We ran DFT-PBEsol on AlN4PZn2 (No. 82) and found that its mean atomic volume is 10.4 A^3/atom.
We ran DFT-HSE06 on TiNi7 (P-6m2) (remark: doubtful) and found that its mean atomic volume is 11.4 A^3/atom.
When ordered Ba2.5Sr0.5Ti2O7 (No. 38) (under 3 GPa pressure) is calculated with DFT-PBEsol, the mean atomic volume is 13.5 A^3/atom.
When IPPbZr (No. 160) is calculated with DFT-r2SCAN, the mean atomic volume is 29.9 A^3/atom.
When ordered LuTa0.5Nb0.5O4 (No. 2) is calculated with MACE-MPA-0 (machine-learned potential), the mean atomic volume is 12.1 A^3/atom.
When Bi2C4Li6O16S (No. 203) is calculated with DFT-r2SCAN, the mean atomic volume is 11.0 A^3/atom.
Experiment gives CsPbCl3 (Pm-3m) a volume of 35.22 Å³/atom (diffraction). We ran MACE-MPA-0 (machine-learned potential) on cubic cesium lead chloride and found that its mean atomic volume is 38.1 A^3/atom.
We ran DFT-r2SCAN on BaClLaS2 (No. 129) and found that its mean atomic volume is 29.4 A^3/atom.
We ran PET-MAD-S 1.6+D3(BJ) (machine-learned potential) on Hg2Zn5S7 (I-4m2) and found that its mean atomic volume is 20.9 A^3/atom.
Measurements on SrO (Fm-3m) find a volume of 17.19 Å³/atom (298 K, diffraction). When strontium oxide (SrO) (No. 194) is calculated with DFT-PBEsol, the mean atomic volume is 20.0 A^3/atom.
When As4Cu2Mg2Sr3 (No. 164) is calculated with BEEF-vdW, the mean atomic volume is 24.3 A^3/atom.
When ordered NiGe0.5Si0.5 (No. 129) ((001) biaxial strain, ε = +3%) is calculated with DFT-r2SCAN, the mean atomic volume is 12.6 A^3/atom.
In the lab, unstrained Cu2ZnGeSe4 (I-42m) shows a volume of 21.73 Å³/atom (diffraction). We ran DFT-PBEsol on stannite Cu2ZnGeSe4 (I-42m) (+2% uniaxial strain along [110]) and found that its mean atomic volume is 21.5 A^3/atom.
When S6Te2W3Zr (No. 44) (under uniaxial strain of -2% in the [001] direction) is calculated with r2SCAN+D3(BJ), the mean atomic volume is 20.7 A^3/atom.
When Al2MoTi3 (No. 164) (under uniaxial strain of -0.75% in the [0001] direction) is calculated with DFT-r2SCAN, the mean atomic volume is 15.9 A^3/atom.
When Ag2SiTe4Zn (No. 82) is calculated with DFT-PBEsol, the mean atomic volume is 28.8 A^3/atom.